According to PBEsol, GeSi$_7$C$_7$Sn (space group P3m1, No. 156) (ε_[0001] = -0.5%, uniaxial) has an a of 3.188 Å, a c-axis lattice parameter of 21.66 Å, a density of 4.110 g/cc, an average nearest-neighbor distance of 1.925 Å, a minimum first-shell distance around C of 1.832 Å and a maximum distance from C to its first-shell neighbors of 2.059 Å.
At the PBEsol level, Cu2CdSnTe4 (space group I-42m) shows an a of 6.200 Å, a c-axis lattice parameter of 12.28 Å, a density of 6.112 g/cc, an average nearest-neighbor distance of 2.618 Å, a minimum first-shell distance around Te of 2.555 Å and a maximum distance from Te to its first-shell neighbors of 2.815 Å. Experiment gives it a = 6.2 Å and a density of 6.1318 g/cm³ (tetragonal, calculated from lattice parameters, X-ray diffraction).
At the PBEsol level, FeZn$_{13}$ (space group C2/m, No. 12) (biaxially strained by -0.8% in the (001) plane) shows an a of 10.49 Å, a unit-cell parameter b of 7.371 Å, a c-axis lattice parameter of 5.013 Å, a density of 7.901 g/cc, an average nearest-neighbor distance of 2.519 Å and a minimum first-shell distance around Zn of 2.506 Å. Experiment gives FeZn13 (C2/m) a = 13.408, b = 7.605, c = 5.074 Å (X-ray diffraction, on the paper's own axes). Experiment gives unstrained FeZn13 (monoclinic, C2/m) a density of 7.18 g/cm³.
According to PBE, Sm$_4$Co$_4$Al$_3$Sn (space group P6$_3$mc, No. 186) has an a of 8.759 Å and a c-axis lattice parameter of 7.107 Å.
According to PBEsol, PtPd$_4$ (space group R$\bar{3}$m, No. 166) (ε_[0001] = +2%, uniaxial) has an a of 2.726 Å, a c-axis lattice parameter of 34.36 Å, a density of 13.98 g/cc, an average nearest-neighbor distance of 2.726 Å, a minimum first-shell distance around Pd of 2.726 Å and a maximum distance from Pd to its first-shell neighbors of 2.792 Å.
According to PBE, CdHgZn2Te4 (space group Cm) (+2% uniaxial strain along [010]) has an a of 16.69 Å, a unit-cell parameter b of 4.606 Å, a c-axis lattice parameter of 7.781 Å, a density of 5.969 g/cc, an average nearest-neighbor distance of 2.734 Å and a minimum first-shell distance around Cd of 2.846 Å.
At the PBEsol level, ordered Cd$_{0.5}$Hg$_{0.5}$ZrS$_3$ (space group R32, No. 155) shows an a of 6.607 Å, a c-axis lattice parameter of 17.50 Å, a density of 5.178 g/cc, an average nearest-neighbor distance of 2.486 Å, a minimum first-shell distance around Cd of 2.473 Å and a maximum distance from Cd to its first-shell neighbors of 2.473 Å.
At the PBE level, rutile niobium dioxide (space group P4$_2$/mnm, No. 136) shows an a of 4.961 Å, a c-axis lattice parameter of 2.917 Å, a density of 5.779 g/cc and an average nearest-neighbor distance of 2.029 Å. Experimentally, it has a = 4.84 Å (rutile) and a density of 5.9 g/cm³ (rutile type).
At the PBEsol level, 39R-SiC (space group R3m) (+1.5% biaxial strain in the (0001) plane) shows an a of 3.127 Å, a c-axis lattice parameter of 97.93 Å, a density of 3.131 g/cc, an average nearest-neighbor distance of 1.894 Å, a minimum first-shell distance around C of 1.892 Å and a maximum distance from C to its first-shell neighbors of 1.909 Å. As measured, unstrained SiC (33R, R3m) has a = 3.08, c = 83.1 Å. As measured, unstrained SiC (phase not stated) has a density of 3.21 g/cm³ (300 K).
At the PBEsol level, TiTaNbN3 (space group P3m1) (at 5 GPa) shows an a of 3.021 Å, a c-axis lattice parameter of 7.550 Å, a density of 10.12 g/cc, an average nearest-neighbor distance of 2.133 Å, a minimum first-shell distance around Ta of 2.160 Å and a maximum distance from Ta to its first-shell neighbors of 2.163 Å.
At the PBE+D3(BJ) level, ordered SnSSe$_{0.5}$Te$_{0.5}$ (space group P3m1, No. 156) shows an a of 3.805 Å, a c-axis lattice parameter of 11.96 Å, a density of 5.629 g/cc and an average nearest-neighbor distance of 2.695 Å.
According to PBEsol, CuAu-ordered Ga$_{0.5}$Al$_{0.5}$N has an a of 3.142 Å, a c-axis lattice parameter of 4.424 Å, a density of 4.741 g/cc, an average nearest-neighbor distance of 1.908 Å, a minimum first-shell distance around N of 1.895 Å and a maximum distance from N to its first-shell neighbors of 1.948 Å.
At the PBEsol level, FeCo$_2$ (space group P$\bar{3}$m1, No. 164) shows an a of 2.464 Å, a c-axis lattice parameter of 6.073 Å, a density of 9.037 g/cc and an average nearest-neighbor distance of 2.444 Å.
According to PBE, NiAu$_2$InSn (space group P3m1, No. 156) (at 4.5 GPa) has an a of 4.426 Å, a c-axis lattice parameter of 5.777 Å, a density of 11.63 g/cc, an average nearest-neighbor distance of 2.717 Å, a minimum first-shell distance around Au of 2.712 Å and a maximum distance from Au to its first-shell neighbors of 3.220 Å.
According to r2SCAN, ordered Cd$_{0.5}$Zn$_{0.5}$Te (space group R$\bar{3}$m, No. 166) has an a of 4.164 Å, a c-axis lattice parameter of 20.61 Å, a density of 6.969 g/cc and an average nearest-neighbor distance of 2.921 Å.
According to PBE+D3(BJ), ordered MoSeTe$_{0.25}$S$_{0.75}$ (space group Cm, No. 8) has an a of 26.09 Å, a unit-cell parameter b of 3.256 Å, a c-axis lattice parameter of 5.621 Å, a density of 6.578 g/cc, an average nearest-neighbor distance of 2.488 Å and a conventional unit-cell parameter β of 102.4 °.